First-principles data

1. CaZn2As2 (space group P-3m1, no. 164): DFT-r2SCAN effective mass of electrons 0.19 m_0
2. Cu (space group Fm-3m): PBEsol+SOC DOS within ~0.2 eV of EF 0.303 states/eV per atom, Fermi velocity averaged over the Fermi surface 10.83 10⁵ m/s
3. ScAgSe2 (space group P-3m1), -0.75% biaxial strain in the (0001) plane: AM05 calculated bandgap 0.37 eV
4. Zr4CN3 (space group Pm-3m, no. 221), constrained to the Ti4CN3 lattice: DFT-PBEsol DOS within ~0.2 eV of EF 0.234 states/eV per atom
5. KBr (space group Fm-3m), on the lattice of KI: HSE06@PBE calculated minimum direct band gap 5.088 eV [measured: unstrained KBr (rock-salt, Fm-3m): band gap = 7.5 eV (approximate)]
6. Li2CN2 (space group I4/mmm): DFT-r2SCAN harmonic mean of the directional hole effective masses 1.130 m_0
7. tetragonal YC2 (space group I4/mmm), -1% uniaxial strain along [001]: PET-OMat-S (machine-learned potential) cell volume per atom 13.9 Å³/atom [measured: unstrained YC2 (I4/mmm): volume = 13.95 Å³/atom (diffraction)]
8. ZrSiC2 (space group R3m), at 5 GPa: DFT (LDA) cell volume per atom 12.5 Å³/atom
9. YAuPb (space group F-43m, no. 216): PET-OMAD-S (machine-learned potential) vL (polycrystal) 3.341 km s⁻¹, transverse wave speed cT in a polycrystalline solid 1.768 km s⁻¹, θD from the mean sound velocity 199.9 K
10. CuScO2 (space group R-3m, no. 166): vdW-DF-C09 cell volume per atom 10.7 Å³/atom [measured: CuScO2 (P63/mmc): volume = 12.79 Å³/atom (250 K, diffraction)]
11. B11 ZrAg (space group P4/nmm, no. 129): DFT (LDA) ΔEf -0.18 eV atom⁻¹
12. KMgH3 (space group Pm-3m, no. 221), uniaxially strained by -2.25% along [111]: DFT-PBE calculated bandgap 2.66 eV